Within HSE06, AgCuGeHgSe4 [I-4] is found to have a calculated smallest direct band-gap energy Eg,dir of 0.65 eV and a calculated band gap including spin-orbit coupling of 0.58 eV.
Within r2SCAN+rVV10, HfTe4 [P4/mcc] is found to have a crystal density of 7.31 g/cm3, an energy relative to competing phases of 20 meV per atom, a cohesive energy of 3.92 eV per atom and a density of states at the Fermi level of 0.20 per eV per atom.
orthorhombic perovskite BaO3Ti was studied in r²SCAN, where its high-frequency dielectric constant ε∞ (r2SCAN) equals 5.29. Experimentally, BaO3Ti (P4mm) has an electronic permittivity of 5.8 (square of refractive index).
Within r2SCAN+rVV10, defect chalcopyrite Ga2Se4Zn is found to have a highest Γ-point phonon frequency without LO–TO splitting of 259 cm⁻¹, a position of the strongest Raman peak between 120 and 400 cm⁻¹ of 146 cm⁻¹, an absolute Raman efficiency of the dominant line in the 120–400 cm⁻¹ window of 2734.4 10⁻⁹ per cm and steradian, an area of the most intense Raman band in the 120–400 cm⁻¹ range as a percentage of the full-spectrum area of 56 % and a Raman efficiency summed over all non-longitudinal modes between 120 and 400 cm⁻¹ of 3920.0 10⁻⁹ per cm and steradian. In experiments on Ga2Se4Zn (I-4), the highest zone-centre phonon is 259 cm⁻¹ (room-temperature Raman).
Within r2SCAN+rVV10, monoclinic Li2MnO3 is found to have a crystal density of 4.00 g/cm3, an energy relative to competing phases of -86 meV per atom and a cohesive energy of 4.84 eV per atom. When it is measured, the density is 3.9 g/cm³ (monoclinic).
BGa2O12P3 [P63/m] was studied in r2SCANh, where its low-frequency dielectric constant equals 6.4.
a (11-21)-oriented AuGaMg surface [P-62m] was studied in r²SCAN, where its surface energy per unit area equals 0.85 J/m².
Within r²SCAN, a (10-14)-oriented As2Ga2O7Sr surface [R32] is found to have a surface energy per unit area of 0.76 J/m².
Within r2SCANh, Dy12Ge5S28 [P1] (remark: 4f moments left out) is found to have a net magnetization of 0.00 μ_B/atom.
AsCaLi [Pnma] was studied in optB86b-vdW, where its crystal density equals 3.35 g/cm3 and its energy relative to competing phases equals -84 meV per atom.
B2Ba3Pt7 [R-3m] was studied in r²SCAN, where its unscreened plasma frequency ωp from the r²SCAN functional equals 2.99 eV, its line resistivity at 8 nm linewidth and 300 K (square cross-section, r2SCAN) equals 30.5 μΩ cm, its Ziman resistivity ρe-ph at T = 77 K (r²SCAN) equals 5.09 μΩ cm, its τ_Drude(300 K) equals 19.8 fs, its r2SCAN relative temperature coefficient of the electron-phonon resistivity, d(ln ρ)/dT, at room temperature equals 0.373 % per K and its resistivity ratio of the least conductive to the most conductive direction at the r2SCAN level equals 2.70.
Au2HfPd [Pmmn] was studied in the bands' velocities (r2SCAN, with PBEsol's spin-orbit correction), where its unscreened plasma frequency ωp from the r²SCAN functional equals 4.15 eV.
Cu2O8Sr5 [I4/mmm] was studied in r2SCAN's bands fitted to HSE06's (with spin-orbit coupling), where its Eg used (HSE06+SOC) equals 2.00 eV.
The (211) surface of Ti3Pt [Pm-3n] was studied in r²SCAN, where its work function equals 3.69 eV.
Within r²SCAN, InNTi2 MAX phase is found to have a phonon-limited resistivity at room temperature along the most conductive direction (r2SCAN) of 32.76 μΩ cm.
LuCuO2 [R-3m] was studied in r2SCANh, where its calculated smallest direct band-gap energy Eg,dir equals 3.76 eV, its calculated band gap including spin-orbit coupling equals 3.58 eV, its crystal density equals 7.77 g/cm3 and its energy relative to competing phases equals 16 meV per atom.